With PBEsol, we obtain for MgLi<sub>2</sub>SiSe<sub>3</sub>S (P1, #1) a bulk modulus of 37 GPa.
With PBEsol, we obtain for Pb<sub>5</sub>Sn<sub>3</sub>Rh<sub>4</sub> (P-43m, #215) (uniaxial strain ∥ [110]: +2.4%, transverse dimensions constant) an energy relative to the unstrained cell of 4.677 meV/atom and a uniaxial stress, positive in tension of 2.727 GPa.
Calculations on MgHgZn2Te4 (P3m1) (-1% biaxial strain in the (0001) plane) with r2SCAN (remark: without LO-TO splitting) yield a top optical phonon of 278 cm⁻¹.
Calculations on WSeCl<sub>4</sub> (P-1, #2) with r2SCAN+D3(BJ) yield an energy of formation of -0.97 eV per atom.
Calculations on ZnCdMgS<sub>3</sub> (Cm, #8) with PBEsol (remark: without LO-TO splitting) yield a top optical phonon of 349 cm⁻¹.
With r2SCAN, we obtain for CdBeSeTe (Pmm2, #25) (under biaxial strain of +1% in the (100) plane) (remark: without LO-TO splitting) a top optical phonon of 453 cm⁻¹.
With DSH, we obtain for IrCaKH<sub>6</sub> (F-43m, #216) a calculated band gap of 6.19 eV.
With r2SCAN, we obtain for Ta<sub>2</sub>AlLuO<sub>8</sub> (Imm2, #44) a volume of 11.6 Å³ per atom.
Calculations on SnZn<sub>2</sub>GeO<sub>6</sub> (R3, #146) with PBEsol yield a mean electron mass of 0.21 electron masses.
With SevenNet-l3i5 (machine-learned potential), we obtain for La2GaFeO6 (R-3) (remark: not the ground state) a volume of 12.3 Å³ per atom.
Experimentally, MnN (theta-MnN, tetragonally distorted NaCl type, I4/mmm) has an ordered moment of 3.3 μB (for Mn, 300 K, neutron powder diffraction). Calculations on θ-MnN (I4/mmm) with r2SCAN yield a density of states within about 0.4 eV of the Fermi level of 0.300 states/eV per atom and a largest spin moment on one atom of 3.447 μB.
Calculations on MoV<sub>2</sub>TiO<sub>6</sub> (R3, #146) (under biaxial strain of +2.4% in the (11-20) plane, other dimensions fixed) with r2SCAN (remark: doubtful) yield a lowest optical phonon at the zone centre (negative if imaginary) of -895.8 cm⁻¹.
With r2SCAN+SOC, we obtain for Sc<sub>3</sub>Se<sub>2</sub>S<sub>2</sub> (C2/m, #12) a density of states within about 0.2 eV of the Fermi level of 0.292 states/eV per atom.
Calculations on Ge<sub>5</sub>SnS<sub>5</sub>Te (P3m1, #156) with PBEsol yield a volume of 22.2 Å³ per atom.
Calculations on MgYAu2Cd2 (P-3m1) (+0.5% biaxial strain in the (0001) plane) with HSE12 yield a lowest optical phonon at the zone centre (negative if imaginary) of 49.75 cm⁻¹.
With PET-MAD-S 1.6+D3(BJ) (machine-learned potential), we obtain for Hg<sub>5</sub>CdSe<sub>2</sub>Te<sub>4</sub> (C2, #5) a shear modulus (Hill average) of 11.62 GPa, a Young's modulus (Hill average) of 31.99 GPa, a highest zone-centre vibration of the computed cell of 170.5 cm⁻¹, an energy of mixing from Hg3SeTe2 and Cd3SeTe2 in the I-4m2 structure of -3.250 meV/atom, a Poisson's ratio (Hill average) of 0.376 and a longitudinal speed of sound in a polycrystal of 2.792 km/s.